Computed values

Crystal & Symmetry & Case & Method & Remark & Result & expt. \\
\hline
rhombohedral Al$_4$N$_3$P & R3m & on the lattice of Ga4N3P & r²SCAN & - & mean distance to the nearest neighbour 1.975 Å; mean distance from the Al site to its first shell of neighbours 1.994 Å & - \\
Fe5Ge2 & C2/m & spins ferromagnetic & r²SCAN & - & energy of formation -0.03 eV per atom & - \\
rhombohedral GdKSe$_2$ (gadolinium potassium selenide) & R$\bar{3}$m & on the lattice of GdTlSe2 & GGA-PBEsol & - & calculated band gap 1.34 eV & - \\
Hf2WNi4Ge4 & Immm & - & AM05 & doubtful: it includes the strain energy of another functional's geometry & energy of formation -0.46 eV per atom & - \\
tetragonal MgCd$_3$Te$_4$ (magnesium cadmium telluride) & I$\bar{4}$2m & +1.5% biaxial strain in the (110) plane & HSE & - & strain normal to the (110) plane -1.276 % & - \\
orthorhombic Ir-Co-Zn compound IrCoZn$_6$ & Pmm2 & - & optPBE-vdW & - & volume 13.9 Å³ per atom & - \\
hexagonal NbCrP (niobium chromium phosphide) & P$\bar{6}$2m & - & DFT-LDA & - & net moment 0.00 μB per atom & - \\
Mn4NiC2As & P-6m2 & +1.6% biaxial strain in the (11-20) plane & HISS & - & calculated band gap 0.00 eV & - \\
orthorhombic K$_2$Au$_2$ZrTe$_4$ (potassium gold zirconium telluride) & C222 & - & GGA-PBEsol & - & calculated smallest direct gap 0.785 eV & - \\
tetragonal Mg$_4$ZrTiFe$_2$Rh$_8$ & I4/mmm & - & GGA-PBEsol & - & volume 14.4 Å³ per atom & - \\
HfZrO2Se2 & Pmm2 & - & AM05 & - & hole mass (harmonic mean over directions) 0.447 m_e & - \\
monoclinic In$_2$GeF$_6$ & C2/m & - & GGA-PBEsol & - & energy of formation -2.13 eV per atom & - \\
rutile-type WO$_2$ & - & - & r2SCAN+rVV10 & doubtful & density of states within about 0.2 eV of the Fermi level 0.287 states/eV per atom & - \\
TlLiZnS2 & I-4m2 & - & GGA-PBEsol & - & hole mass (harmonic mean over directions) 0.496 m_e; shear modulus (Hill average) 17.36 GPa; Young's modulus (Hill average) 45.58 GPa; elastic constant C11 82.57 GPa; elastic constant C12 22.81 GPa & - \\
trigonal MgHgBeS$_3$ (magnesium mercury beryllium sulfide) & P3m1 & - & PET-MAD-S 1.6+D3(BJ) (machine-learned potential) & - & volume 20.5 Å³ per atom & - \\
tetragonal Hf$_2$GeAs$_3$ & P$\bar{4}$m2 & - & HSE & - & calculated band gap 0.00 eV & - \\
monoclinic C$_{10}$H$_{18}$ & P2$_1$/c & - & rVV10 & - & volume 7.2 Å³ per atom & volume 7.68 Å³/atom (100 K, diffraction) \\
monoclinic BaTi$_2$InO$_6$ (barium titanium indium oxide) & Cm & - & r²SCAN & - & mean electron mass 1.35 electron masses & - \\
trigonal Ta-Mo compound Ta$_5$Mo & P$\bar{3}$m1 & - & MACE-MPA-0 (machine-learned potential) & - & shear modulus (Hill average) 44.75 GPa; Young's modulus (Hill average) 125.7 GPa; elastic constant C11 270.4 GPa; elastic constant C12 186.5 GPa; elastic constant C13 196.0 GPa; elastic constant C33 272.6 GPa & - \\
orthorhombic C$_{13}$H$_{16}$Ru & P2$_1$2$_1$2$_1$ & at 8 GPa & r2SCAN+D3(BJ) & doubtful & hole mass (harmonic mean over directions) 4.820 m_e & - \\
monoclinic Pd$_2$GeSe$_6$ & C2/m & - & MS-PBEl & doubtful: it includes the strain energy of another functional's geometry & energy of formation -0.22 eV per atom & - \\
MnCoGe & P63/mmc & - & r²SCAN & - & net moment 1.44 μB per atom & saturation moment per atom 0.9267 μB (hexagonal Ni2In-type, literature measurement) \\
monoclinic Zr$_6$AlGa$_2$N$_3$ (zirconium aluminum gallium nitride) & C2/m & - & HSE & - & volume 16.0 Å³ per atom & - \\
hexagonal Ta$_2$GaC (tantalum gallium carbide) & P6$_3$/mmc & at 15 GPa & rMS-RPBEl & - & density of states within about 0.2 eV of the Fermi level 0.336 states/eV per atom & - \\